chalcopyrite zinc tin diarsenide [I-42d], +1% biaxial strain in the (001) plane / PBEsol+D3 / theoretical band-gap energy 0.0 eV; vs expt.: unstrained ZnSnAs2 (I-42d): band gap 0.7 eV (polycrystal, thermal gap from Arrhenius slope of high-temperature conductivity)
Al7As2Sb5 [R3m], +2% uniaxial strain along [11-20] / PBEsol / theoretical band-gap energy 0.2 eV
NbZrAg [I4mm], on the lattice of HfZrAg / optB88-vdW / theoretical band-gap energy 0.0 eV
HfNb<sub>2</sub>WO<sub>10</sub> [P4mm] / HSE06 / theoretical band-gap energy 2.9 eV
PbSnSSe [R-3m], -2% biaxial strain in the (0001) plane / HSE06 / theoretical band-gap energy 0.0 eV
CaSnTe<sub>2</sub> [P4/mmm] / WC / theoretical band-gap energy 0.3 eV
ordered AgInSe<sub>0.5</sub>S<sub>1.5</sub> [C2], +1.5% biaxial strain in the (001) plane, other dimensions held / HSE12 / theoretical band-gap energy 1.7 eV
β-GaSe [P63/mmc], at 0.5 GPa / DSH / theoretical band-gap energy 2.1 eV; vs expt.: GaSe (P63/mmc) at ambient pressure: band gap 2.0 eV
CaO<sub>2</sub> (calcium dioxide) [Immm], -2.25% biaxial strain in the (100) plane, other dimensions held / DSH / theoretical band-gap energy 6.4 eV
Ca2LaNbO6 [I4/m] / HSE06 / theoretical band-gap energy 4.5 eV
SrV<sub>2</sub>O<sub>6</sub> (strontium metavanadate) [C2/m] / mTASK / theoretical band-gap energy 3.3 eV
2H-VTe2 [P63/mmc], on the lattice of MoTe2 / r²SCAN+rVV10 / theoretical band-gap energy 0.3 eV
ordered Al<sub>0.5</sub>In<sub>0.5</sub>P<sub>0.25</sub>As<sub>0.25</sub>Sb<sub>0.5</sub> [Fmm2], +1% uniaxial strain along [100] / HSE06 / theoretical band-gap energy 0.9 eV
PbCd<sub>2</sub>ZnSe<sub>4</sub> [Pm] / BEEF-vdW / theoretical band-gap energy 0.5 eV
La<sub>2</sub>YScO<sub>6</sub> [P1] / LDA / theoretical band-gap energy 4.0 eV
V<sub>6</sub>RuMo [Amm2] / r2SCAN / theoretical band-gap energy 0.0 eV